DFT results

Task: estimate the GGA-PBEsol result for tetragonal SnTiSr2O6 (space group #87).
Answer: mean atomic volume 12.5 A^3/atom

Task: estimate the rev-vdW-DF2 result for rhombohedral SnPbI4 (space group #166) (+1.5% (0001) biaxial strain).
Answer: mean atomic volume 42.3 A^3/atom

Q: What does GGA-PBEsol give for RuIrCu2Al5 (space group Pmm2)?
A: The mean atomic volume is 16.1 A^3/atom.

Task: estimate the SevenNet-l3i5 (machine-learned potential) result for orthorhombic NiSi (space group #62) (under an applied pressure of 6 GPa).
Answer: mean atomic volume 11.8 A^3/atom
In the lab, NiSi (Pnma) at ambient pressure shows a volume of 12.10 Å³/atom (diffraction).

Q: What does r²SCAN give for monoclinic PbAg2O2 (space group #15)?
A: The mean atomic volume is 17.7 A^3/atom.
Experimentally, PbAg2O2 (C2/c) has a volume of 17.30 Å³/atom (diffraction).

Task: estimate the GGA-PBEsol result for hexagonal LiNaSe2 (space group #194).
Answer: mean atomic volume 21.5 A^3/atom

Task: estimate the MACE-MPA-0 (machine-learned potential) result for cubic AlMn3C (space group #221).
Answer: mean atomic volume 11.3 A^3/atom

Task: estimate the EAM (force field) result for tetragonal Cu3AgCo (space group #107) (-0.8% (001) biaxial strain).
Answer: mean atomic volume 13.0 A^3/atom

Q: What does GGA-PBEsol give for rhombohedral Zn5S4Se (space group #160) (ε_[1-100] = +1%, uniaxial)?
A: The mean atomic volume is 19.9 A^3/atom.

Q: What does GGA-PBEsol give for tetragonal Sn2NiPdAg4 (space group #115)?
A: The mean atomic volume is 16.8 A^3/atom.

Q: What does LDA give for trigonal Ge2As2Te5 (space group #164)?
A: The mean atomic volume is 25.7 A^3/atom.

Q: What does WC give for CuPt-ordered InGaAs2 (space group R3m)?
A: The mean atomic volume is 26.0 A^3/atom.

Q: What does PET-OMat-S (machine-learned potential) give for tetragonal TiNb2Hf2C5 (space group #107) (under an applied pressure of 8 GPa)?
A: The mean atomic volume is 11.3 A^3/atom.

Q: What does PET-OMat-S (machine-learned potential) give for ZrAu (space group Pm-3m)?
A: The mean atomic volume is 20.2 A^3/atom.

Task: estimate the GGA-PBE result for monoclinic Ti3SiO8 (space group #6).
Answer: mean atomic volume 15.6 A^3/atom

Q: What does GGA-PBEsol give for hexagonal GaSc2P3 (space group #187)?
A: The mean atomic volume is 18.0 A^3/atom.